Simulation summary

crystal & space group & system & functional & remark & result & experiment \\
\hline
BaSrCa2Sn2 & Pmn21 & - & HSE06@PBE & doubtful: the step to a band edge, which was taken from another method's bands, may not hold here & calculated energy gap 0.5 eV & - \\
Zr2Rh & I4/mcm & -2.25% biaxial strain in the (001) plane, other dimensions held & DFT (LDA) & - & D(E) averaged from about 0.2 eV below to about 0.2 eV above EF 1.280 states/eV per atom & - \\
Ag3Hg & No. 221 & - & DFT-PBE & - & C44 33.40 GPa; isotropic Poisson ratio (VRH) 0.376; isotropic aggregate VP 3.131 km s⁻¹; transverse sound velocity vt of the polycrystalline aggregate 1.395 km s⁻¹; θD from the mean sound velocity 176.0 K & - \\
Sn3Se2Te & No. 164 & biaxial ε∥ = +1.5%, (0001) plane & rSCAN & - & strain energy Es 2.948 meV atom⁻¹; ⟨σ∥⟩ (tension positive) 1.096 GPa & - \\
HfZrTa2O8 & No. 21 & - & CHGNet 0.3.0 (machine-learned potential) & - & mean atomic volume 14 Å³/atom & - \\
Hf2Si2SeS & No. 99 & - & MACE-MPA-0 (machine-learned potential) & - & mean atomic volume 17 Å³/atom & - \\
Y2InGaO6 & No. 146 & - & MACE-MPA-0 (machine-learned potential) & - & mean atomic volume 13 Å³/atom & - \\
Ag5CuSn2 & No. 6 & [001] axis strained uniaxially by -2.4% & DFT-PBE & - & length of lattice vector a 5.200 angstrom; length of lattice vector b 4.844 angstrom; c 5.884 angstrom; density ρ 9.413 g/cm3; average nearest-neighbor distance 2.896 angstrom; minimum first-shell distance around Ag 2.870 angstrom & - \\
hcp Pd & P63/mmc & - & rev-vdW-DF2 & without LO-TO splitting & top zone-centre optical mode 220 cm-1 & - \\
Pt6AgIn & P4/mmm & +1% biaxial strain in the (110) plane & MACE-MPA-0 (machine-learned potential) & - & mean atomic volume 16 Å³/atom & - \\
NbReMo2Se8 & Imm2 & - & GFN1-xTB (tight binding) & doubtful: it relaxed to a cell whose proportions differ from the given one's by over 8% & B0 49 GPa & - \\
NbVTi2Si4 & No. 47 & - & PET-MAD-S 1.6 (machine-learned potential) & without LO-TO splitting & top zone-centre optical mode 422 cm-1 & - \\
CaMgOS & No. 160 & - & HSE06@PBE & - & calculated energy gap 3.3 eV & - \\
h-BN & P63/mmc & -1.6% uniaxial strain along [11-20] & rev-vdW-DF2 & - & average Poisson strain 0.138 % & - \\
T2-MgAl2C2 & No. 164 & biaxial ε∥ = -1.6%, (11-20) plane & PET-OMat-S (machine-learned potential) & - & strain energy Es 5.699 meV atom⁻¹; ⟨σ∥⟩ (tension positive) -5.022 GPa & - \\
Fe3PtNi & No. 99 & - & DFT-r2SCAN & - & total magnetic moment per atom 2.0 μ_B/atom & - \\
W3MoS4Se4 & No. 156 & biaxial ε∥ = -1%, (0001) plane & GFN1-xTB (tight binding) & - & mean atomic volume 18 Å³/atom & - \\
Cu6PtGa & No. 123 & biaxial ε∥ = -2%, (110) plane & MACE-MPA-0 (machine-learned potential) & - & mean atomic volume 13 Å³/atom & - \\
LiAuReCl6 & No. 146 & - & DFT-r2SCAN & - & maximum local spin moment 1.846 μ_B & - \\
CoCuAl & F-43m & - & DFT-PBEsol & - & E_f 0.2 eV/atom & - \\
fluorite-type AuIn2 & - & biaxially strained by +1% in the (001) plane, cell otherwise fixed & PBEsol+D3(BJ) & - & calculated energy gap 0.0 eV & unstrained AuIn2 (Fm-3m): band gap = 0 eV (a metal, no gap) \\
Ti2SnO6 & No. 21 & - & GW (G₀W₀@PBE) & - & calculated energy gap 5.5 eV & - \\
VFeSb & No. 216 & lattice parameters set to NbFeSb values & SevenNet-l3i5 (machine-learned potential) & - & C11 188.8 GPa; C12 52.67 GPa; C44 -14.36 GPa & - \\
TiSi4C4Sn & No. 156 & - & PET-MAD-S 1.6 (machine-learned potential) & - & E_f 0.2 eV/atom & - \\
Y2ScAlO6 & No. 187 & biaxial ε∥ = +1%, (0001) plane & HSEsol & - & calculated min. direct gap 4.849 eV & - \\
HgZnS2 & No. 186 & - & MACE-MPA-0+D3(BJ) (machine-learned potential) & - & mean atomic volume 23 Å³/atom & - \\
CrReS6 & No. 83 & at a pressure of 10 GPa & DFT-PBEsol & - & volume strain εV -6.762 % & - \\
In2Ga2AsP3 & Imm2 & at 0.5 GPa & DFT-PBE & - & mean atomic volume 21 Å³/atom & - \\
Ge3N4 & P31c & - & PBE+D3 & - & CBM effective mass 0.24 mₑ & - \\
thallium indium disulfide-II & No. 166 & - & DFT (LDA) & - & calculated min. direct gap 0.913 eV & TlInS2 (layered, C2/c): smallest direct gap = 2.58 eV (10 K, absorption and reflection spectroscopy) \\
Fe2CoNi & No. 47 & - & DFT-PBEsol & - & mean atomic volume 11 Å³/atom & - \\
Nb2AlC MAX phase & - & biaxially strained by +1.5% in the (0001) plane, cell otherwise fixed & DFT-PBE & - & D(E) averaged from about 0.2 eV below to about 0.2 eV above EF 0.422 states/eV per atom; strain energy Es 7.888 meV atom⁻¹; ⟨σ∥⟩ (tension positive) 5.576 GPa & - \\